| Formula | Symmetry | System | Method | Remark | Result | measured |
|---|---|---|---|---|---|---|
| Cs6Sb2Se7 | P-1 | (010) slab | r2SCAN+rVV10 | - | ionization potential (semilocal DFT) 3.07 eV; χ (semilocal DFT) 1.55 eV | - |
| CsY18Au38 | P4/mmm | - | r2SCAN | - | E_f -0.9 eV/atom | - |
| β-magnesium silicide | - | - | r2SCAN | - | V/N 21 Å³/atom | volume = 21.22 Å³/atom (diffraction) |
| GeSi2 | I4_1/amd | - | HSE06 | - | computed band gap 1.0 eV | - |
| Ca2LaYGa2O8 | P2_1/m | - | HSEsol | - | V/N 14 Å³/atom | - |
| MgNiP2S6 | P2_1 | - | r2SCAN+rVV10 | - | interlayer slip barrier per unit area 1.20 meV Å⁻² | - |
| Ta3CuGe2C | Fd-3m | - | r2SCAN | - | bulk modulus K 203 GPa | - |
| Ra4TiO6 | C2/m | - | r2SCAN | - | E_f -2.9 eV/atom | - |
| RbNa2As | Pmmn | - | r2SCAN+rVV10 | - | E_f -0.5 eV/atom | - |
| InVO2 | C2/m | - | r2SCAN | - | E_f -2.0 eV/atom | - |
| AgBe2AlO4 | P-3m1 | (10-10) slab | r2SCAN+rVV10 | - | ionization potential 5.1 eV | - |
| NiCuBi2 | P-3m1 | (11-22) slab, non-spin-polarized | r2SCAN | - | surface energy per unit area 0.7 J m⁻² | - |
| RbNb5O13 | Immm | - | r2SCAN | - | area-weighted mean surface energy from the Wulff construction 0.51 J m⁻²; Wulff area ratio A_{hkl}/A_total for the dominant form 49 %; ECS flatness 2.76; elongation of the equilibrium morphology 1.12; equilibrium crystal shape (ECS) sphericity Ψ 0.74; formation energy E_f of 5 nm NPs -2.773 eV/atom | - |
| PbLu2UO8 | I-4m2 | - | HSE06 | - | computed band gap 1.5 eV | - |
| Ni4CdGa3Pb | P4/nmm | (001) surface, no spin | PBEsol | - | work function φ 4.0 eV | - |
| Rb3ScBr6 | P2_1/c | - | derived from HSE06, and from the study of self-trapping (r2SCAN+rVV10, with the carrier's self-interaction removed), with any spin-orbit correction | - | computed energy gap, corrected for any spin-orbit coupling, minus the depth of the self-trapped hole (STH) state measured from the VBM 2.35 eV | - |
| WTeSe | R3m | - | r2SCAN+rVV10 | - | shear modulus μ 32 GPa; elastic modulus 79 GPa | - |
| rock-salt magnesium oxide | - | interstitial fluorine atom | r2SCAN, against HSE06's band edges | - | E_C − E_D 3.59 eV; acceptor energy level E_A measured from the top of the valence band 2.95 eV; depth of the defect's deepest level from the nearer band edge 2.95 eV | - |
| BeWN2 | P63mc | (10-10) surface | r2SCAN+rVV10 | - | work function φ 4.2 eV | - |
| Pr5Sn2Te2 | I4/mmm | - | r2SCAN | 4f moments left out; the magnetic order is undecided | maximum local magnetic moment 0.25 μ_B; saturation magnetization 0.03 T; Fermi-level spin polarization magnitude 1 %; magnetic energy difference ΔE = E_other − E_FM (lowest-energy other order) -1 meV per magnetic atom | - |
| Ba2ZnTaO6 | Fm-3m | (110) surface | r2SCAN | - | surface energy per unit area 0.9 J m⁻² | - |
| Ag6Mo2O9 | R-3m | - | r2SCAN | - | E_f -1.1 eV/atom | - |
| Pd4PtIn2Al | Pbam | (110) slab | r2SCAN+rVV10 | - | surface energy per unit area 1.7 J m⁻² | - |
| AgCuReCl6 | R3 | - | r2SCAN+rVV10 | - | maximum local magnetic moment 1.73 μ_B; saturation magnetization 0.00 T; magnetic energy difference ΔE = E_other − E_FM (lowest-energy other order) -21 meV per magnetic atom | - |